Within PBEsol, ZnNiB2O5 [P-1] is found to have a V/N of 9 Å3/atom.

Within PBEsol, ZrGaAl2 [P4/mmm] is found to have a V/N of 17 Å3/atom.

Within r2SCAN+rVV10, orthorhombic Tl<sub>3</sub>AgI<sub>4</sub> [No. 59] is found to have a V/N of 37 Å3/atom.

rhombohedral Sr<sub>7</sub>Bi<sub>2</sub>O<sub>12</sub> [No. 155] was studied in HSE06, where its V/N equals 16 Å3/atom.

Within r2SCAN, orthorhombic ScNi<sub>3</sub> [No. 26] is found to have a V/N of 13 Å3/atom.

Within r2SCAN, hexagonal Hf<sub>2</sub>SbAs [No. 187] is found to have a V/N of 22 Å3/atom.

orthorhombic K<sub>4</sub>NaCuO<sub>3</sub> [No. 71] was studied in r2SCAN+rVV10, where its V/N equals 20 Å3/atom.

tetragonal In<sub>15</sub>GaN<sub>16</sub> [No. 111] was studied in r2SCAN+rVV10, where its V/N equals 15 Å3/atom.

Within r2SCAN+rVV10, hexagonal ZrBe<sub>2</sub> [No. 191] is found to have a V/N of 14 Å3/atom.

Within r2SCAN, hexagonal TaW<sub>2</sub>C<sub>3</sub> [No. 189] is found to have a V/N of 11 Å3/atom.

orthorhombic MgNi<sub>4</sub>Zn<sub>5</sub>Ge<sub>2</sub> [No. 74] was studied in r2SCAN+rVV10, where its V/N equals 13 Å3/atom.

orthorhombic ferric oxide [No. 61] was studied in r2SCAN+U, where its V/N equals 10 Å3/atom. Experiment gives Fe2O3 (R-3c) a volume of 10.04 Å³/atom (diffraction).

Within r2SCAN, hexagonal In<sub>2</sub>Nb<sub>5</sub>N<sub>6</sub> [No. 187] is found to have a V/N of 13 Å3/atom.

Ba3Nb6Si4O26 [P-62m] was studied in r2SCAN, where its V/N equals 14 Å3/atom. Experiment gives it a volume of 14.04 Å³/atom (diffraction).

Within r2SCAN, tetragonal TlAgMgHgS<sub>4</sub> [No. 82] is found to have a V/N of 25 Å3/atom.

Within r2SCAN, Co2Ni3Te [P63/m] is found to have a V/N of 14 Å3/atom.